Simulation summary

wurtzite MgO [P63mc, #186]; r²SCAN; elastic constant C33: 122.3 GPa; elastic constant C44: 65.93 GPa; Poisson's ratio (Hill average): 0.331; longitudinal speed of sound in a polycrystal: 8.100 km/s; transverse speed of sound in a polycrystal: 4.074 km/s; elastic Debye temperature: 598.9 K [expt.: MgO (Fm-3m): Debye temperature 946 K (calorimetric, low-temperature limit); MgO (phase not stated): Poisson's ratio 0.18 (zero pressure); MgO (rock salt, Fm-3m): longitudinal speed of sound 9.7 km/s (polycrystal), transverse speed of sound 6.046 km/s (298 K, Hill average of single-crystal elastic constants, ultrasonic pulse)]
alpha-GaN; LDA; elastic constant C33: 411.3 GPa; elastic constant C44: 96.32 GPa; Poisson's ratio (Hill average): 0.265; Vickers hardness (empirical estimate): 17.10 GPa; longitudinal speed of sound in a polycrystal: 7.520 km/s; transverse speed of sound in a polycrystal: 4.251 km/s [expt.: C33 398 GPa (wurtzite, single crystal, bulk), C44 101 GPa (wurtzite), Poisson's ratio 0.255 (isotropic average of measured elastic constants), microindentation hardness 10.2 GPa (wurtzite), longitudinal speed of sound 7.799 km/s (single crystal, average of measured single-crystal elastic constants), transverse speed of sound 4.44 km/s (from the single-crystal elastic constants)]
AlF6LiZn [P312, #149]; GGA-PBEsol; elastic constant C33: 145.8 GPa; elastic constant C44: 51.96 GPa; transverse speed of sound in a polycrystal: 3.485 km/s; elastic Debye temperature: 536.1 K
CuFPSn [P4/mmm, #123]; r²SCAN; elastic constant C33: 313.2 GPa; elastic constant C44: 22.93 GPa; Poisson's ratio (Hill average): 0.282; longitudinal speed of sound in a polycrystal: 4.809 km/s; transverse speed of sound in a polycrystal: 2.649 km/s; elastic Debye temperature: 340.6 K
AsIn3P2 [I-4m2, #119]; GGA-PBEsol; elastic constant C33: 88.62 GPa; elastic constant C44: 40.35 GPa; Poisson's ratio (Hill average): 0.292; Vickers hardness (empirical estimate): 4.582 GPa; longitudinal speed of sound in a polycrystal: 4.515 km/s; transverse speed of sound in a polycrystal: 2.448 km/s
ordered WS1.5Se0.5 [P3m1, #156]; GFN1-xTB (tight binding); elastic constant C33: 83.99 GPa; elastic constant C44: 13.99 GPa; Poisson's ratio (Hill average): 0.242
tetragonal perovskite BaO3Ti, on the lattice of PbTiO3; GGA-PBEsol; elastic constant C33: 93.14 GPa; elastic constant C44: 103.0 GPa; Poisson's ratio (Hill average): 0.240; longitudinal speed of sound in a polycrystal: 6.210 km/s; transverse speed of sound in a polycrystal: 3.633 km/s; elastic Debye temperature: 514.9 K [expt.: unstrained BaO3Ti (P4mm): C33 151 GPa, Poisson's ratio 0.34 (296 K), longitudinal speed of sound 5.5 km/s, transverse speed of sound 3.16 km/s (ceramic, poled, 90° cut to poling axis); unstrained BaO3Ti (tetragonal, P4mm): C44 54.9 GPa (single crystal, constant electric field)]
tetragonal OSn; r2SCAN+rVV10; elastic constant C33: 41.29 GPa; elastic constant C44: 32.90 GPa; Poisson's ratio (Hill average): 0.228